trigonal titanium palladium germanide (TiPdGe) (space group P31m), Si_Pd defect, site fraction 1/9 | hybrid DFT (HSE06) | substitution energy: 2.0 eV
trigonal Hf2CuZn6 intermetallic (space group P-3m1), (0001) slab, t_film = 11.1 Å | r²SCAN+D3(BJ)-ATM+SOC (remark: doubtful: it includes the strain energy of another functional's geometry) | surface energy: 1.5 J/m²
trigonal Ba2H3I(11-20) surface (space group P-3m1), t_film = 8.9 Å | WC | IP: 3.9 eV
orthorhombic potassium copper hafnium sulfide (KCuHfS3) (space group Cmcm) | RS-DDH | theoretical largest energy gap near the Fermi level: 1.807 eV | theoretical HOMO-LUMO gap: 1.807 eV [measured: band gap 1.7 eV (powder, diffuse reflectance)]
Pb7S3Se3Te (space group Cm) | hybrid DFT (HSE06) | theoretical largest energy gap near the Fermi level: 0.787 eV | theoretical HOMO-LUMO gap: 0.787 eV
tetragonal Mg3Pt12Bi intermetallic (space group P4/mmm), Ag_Pt defect (site 3 of 5), site fraction 1/24 | DFT (PBEsol) | DOS within ~0.4 eV of E_F: 0.627 states/eV per atom
tetragonal manganese zirconium germanide (Mn2ZrGe2) (space group I4/mmm), (100) slab, t_film = 5.6 Å | DFT (r2SCAN) (remark: doubtful) | DOS within ~0.2 eV of E_F: 0.607 states/eV per atom
rhombohedral indium gallium aluminum arsenide (In2GaAlAs4) (space group R3m), neutral Al_In defect (site 1 of 2), 32-atom supercell | hybrid DFT (HSE06) | theoretical largest energy gap near the Fermi level: 0.877 eV | theoretical HOMO-LUMO gap: 0.877 eV
CoPd6Zn (space group P4/mmm), neutral O interstitial, 32-atom cell | hybrid DFT (HSE06) (remark: doubtful) | total spin moment m_s of the cell: 15.94 μB
Mg5PdIn2 (space group I4/mmm) | hybrid DFT (HSE06) (remark: doubtful: it includes the strain energy of another functional's geometry) | formation energy referenced to the Pm-3m phases of Pd3In and Mg3In: -52.30 meV per atom
CaAg2Ge2 (space group I4/mmm), (100) surface, 6.4 Å film | DFT (PBEsol) (remark: doubtful) | DOS within ~0.2 eV of E_F: 0.392 states/eV per atom
tetragonal VCr2 intermetallic (space group I4/mmm), (001) slab, t_film = 4.3 Å | PBEsol+DMFT | theoretical band gap: 0.0 eV
HfMoN2 (space group P-6m2), V substituting for Mo, 25% V | DFT (r2SCAN) | a-axis lattice constant: 3.127 Å | c lattice constant: 10.25 Å | mean dopant–neighbour distance over the 6 closest atoms: 2.160 Å | ΔV_atom/V_atom: -1.696 %
hexagonal BaRh2In9 intermetallic (space group P6/mmm), Ge_In defect (10-fold site), site fraction 1/18 | DFT (r2SCAN) | a-axis lattice constant: 8.919 Å | c lattice constant: 4.293 Å | mean dopant–neighbour distance over the 10 closest atoms: 3.103 Å | ΔV_atom/V_atom: -0.375 %
trigonal NbMo3Se4Te4 (space group P3m1), In_Mo defect (next to 6 Se), site fraction 1/9 | DFT (r2SCAN) | DOS within ~0.4 eV of E_F: 0.472 states/eV per atom
rhombohedral hafnium zirconium carbide (Hf2Zr5C7) (space group R-3m), neutral V_Zr defect (site 3 of 3), 42-atom supercell, referenced to the pure elements | hybrid DFT (HSE06) (remark: doubtful: it includes the strain energy of another functional's geometry) | E_f: 10.9 eV